{"formula": "ZrTa4C5", "sg": "C2/m", "xc": "LDA", "remark": "doubtful: it includes the strain energy of another functional's geometry", "ΔHf [eV per atom]": -0.78}
{"formula": "TaWTiN3", "sg": "P-6", "xc": "PBEsol", "remark": "doubtful", "DOS near EF (about ±0.2 eV) [states/eV per atom]": 0.130}
{"formula": "WReSSe3", "sg": "P3m1", "xc": "PBEsol", "remark": "doubtful: it includes the strain energy of another functional's geometry", "ΔHf [eV per atom]": -0.38}
{"formula": "cubic antiperovskite Na3OCl", "case": "-2% (001) biaxial strain", "xc": "r2SCAN", "elastic strain energy [meV per atom]": 4.344, "mean biaxial stress (tension positive) [GPa]": -2.045}
{"formula": "ordered Ga0.75Al0.25N", "sg": "C2/m", "xc": "LDA", "volume [Å³ per atom]": 9.0}
{"formula": "ordered InP0.2As0.4Sb0.4", "sg": "Cm", "case": "-2.4% (010) biaxial strain", "xc": "PET-OMat-S (machine-learned potential)", "elastic strain energy [meV per atom]": 10.38, "mean biaxial stress (tension positive) [GPa]": -2.215}
{"formula": "MoIr", "sg": "R-3m", "xc": "RPBE", "DOS near EF (about ±0.2 eV) [states/eV per atom]": 0.844, "mean Fermi velocity ⟨vF⟩ [10⁵ m/s]": 6.089, "total energy with respect to the P-3m1 structure [meV per atom]": -214.6}
{"formula": "ZrGeSi2O8", "sg": "C2", "xc": "rigid-ion Morse (force field)", "minimum optical phonon frequency ω_min at the Γ point (imaginary modes negative) [cm⁻¹]": 74.60}
{"formula": "ordered Sn0.5Ge0.5F4", "sg": "C2/m", "xc": "PBE+D3", "CBM effective mass [m_e]": 0.63}
{"formula": "W3ReSe8", "sg": "P-6m2", "case": "uniaxial strain ε = +1.6% along [11-20]", "xc": "optB86b-vdW", "DOS near EF (about ±0.4 eV) [states/eV per atom]": 0.253, "spin polarization ratio near the Fermi energy [%]": 11.52, "largest single-site spin moment (m_max) [μ_B]": 0.295}
{"formula": "B4 magnesium monoxide", "case": "constrained to the ZnO lattice", "experiment": "unstrained MgO (Fm-3m): Debye temperature = 946 K (limit as T approaches 0 K); unstrained MgO (cubic, Fm-3m): Poisson's ratio = 0.18; unstrained MgO (periclase, Fm-3m): transverse speed of sound = 5.964 km/s (polycrystal, 307.6 K); unstrained MgO (rock salt, Fm-3m): longitudinal speed of sound = 9.709 km/s (293 K, Hill average of single-crystal constants, resonance)", "xc": "PBE+D3", "elastic stiffness coefficient c33 [GPa]": 167.9, "elastic stiffness coefficient c44 [GPa]": 45.19, "Poisson's ratio (Hill)": 0.343, "longitudinal sound velocity vl (polycrystalline) [km/s]": 8.107, "transverse sound velocity vt of the polycrystalline aggregate [km/s]": 3.967, "Debye temperature (elastic) [K]": 578.4}
{"formula": "TaMoN", "sg": "I-4m2", "xc": "PBEsol", "ΔHf [eV per atom]": -0.78}
{"formula": "ordered Sn0.5Ge0.5S0.5Te0.5", "sg": "R3m", "xc": "PBEsol", "volume [Å³ per atom]": 25.1}
{"formula": "La2GeBr2", "case": "sheet", "xc": "HSE06@PBE", "EA [eV]": 4.01}
{"formula": "MoSTe", "sg": "R3m", "xc": "GW (G0W0@PBE)", "calculated electronic band gap [eV]": 0.57}
{"formula": "Hf2CN", "sg": "C2/m", "case": "ordered R-3m structure", "xc": "LDA", "DOS near EF (about ±0.4 eV) [states/eV per atom]": 0.232}
{"formula": "Al3Nb3N8", "sg": "P-6", "xc": "LDA", "calculated direct band gap [eV]": 1.428}
{"formula": "ordered CuScS1.5Se0.5", "sg": "C2", "case": "at 1.5 gigapascals", "xc": "PBEsol", "harmonic average of the effective mass of holes over crystal directions [m_e]": 1.476}
{"formula": "YDS", "sg": "P21/m", "case": "uniaxial strain ε = -2% along [100]", "experiment": "unstrained Y2Si2O7 (P21/m): volume = 12.79 Å³/atom (diffraction)", "xc": "PBEsol", "volume [Å³ per atom]": 12.6}
{"formula": "LiNbO3-type manganese metastannate", "case": "at 2.5 gigapascals", "xc": "RPBE", "calculated electronic band gap [eV]": 0.00}
{"formula": "ScGe2SbTe5", "sg": "P3m1", "xc": "SCAN", "remark": "doubtful: it includes the strain energy of another functional's geometry", "ΔHf [eV per atom]": -0.41}
{"formula": "Cu2In3", "sg": "C2/m", "case": "at 2.5 gigapascals", "xc": "PBEsol", "calculated electronic band gap [eV]": 0.00}
{"formula": "Fe2PtNi", "sg": "Cmmm", "case": "-1% (010) biaxial strain", "xc": "PBEsol", "volume [Å³ per atom]": 12.2}
{"formula": "ordered GaSe0.75S0.25", "sg": "P3m1", "case": "+1% (0001) biaxial strain", "xc": "optB86b-vdW", "calculated electronic band gap [eV]": 0.62}
{"formula": "Al3B5As8", "sg": "P3m1", "xc": "MACE-MPA-0 (machine-learned potential)", "remark": "doubtful: it includes the strain energy of another functional's geometry", "ΔHf [eV per atom]": 0.21}
{"formula": "tungsten monophosphide", "sg": "P63mc", "experiment": "WP (Pnma): volume = 14.39 Å³/atom (diffraction)", "xc": "PET-MAD-S 1.6 (machine-learned potential)", "volume [Å³ per atom]": 16.2}
{"formula": "Ga2Al5P2As5", "sg": "R3m", "xc": "PBE", "length of lattice vector a [Å]": 4.010, "lattice parameter c [Å]": 68.73, "mass per unit volume [g/cm^3]": 3.700, "mean nearest-neighbour (NN) spacing [Å]": 2.441, "minimum first-shell distance around Al [Å]": 2.388, "longest Al–neighbour distance in the first coordination sphere [Å]": 2.481}
{"formula": "PbSnI4", "sg": "R-3m", "xc": "rev-vdW-DF2", "bulk elastic modulus [GPa]": 14}
{"formula": "ferroelectric lithium metatantalate", "case": "+1% biaxial strain in (0001), no Poisson relaxation", "experiment": "unstrained LiTaO3 (R3c): smallest direct gap = 4.9 eV (298 K)", "xc": "PBE0@PBE", "calculated direct band gap [eV]": 6.226}
{"formula": "ordered SnS0.5Se0.5", "case": "2D sheet, constrained to the Ge2SSe lattice", "xc": "PBE0@PBE", "remark": "doubtful", "VBM depth below vacuum [eV]": 4.86}
{"formula": "ordered BeIr2Ga0.5Al0.5", "sg": "R-3m", "case": "+1.6% (0001) biaxial strain", "xc": "PBEsol", "volume [Å³ per atom]": 12.5}
{"formula": "ordered Ta0.5Nb0.5Ru", "sg": "Pmmm", "xc": "LAK", "DOS near EF (about ±0.2 eV) [states/eV per atom]": 0.984, "mean Fermi velocity ⟨vF⟩ [10⁵ m/s]": 4.408}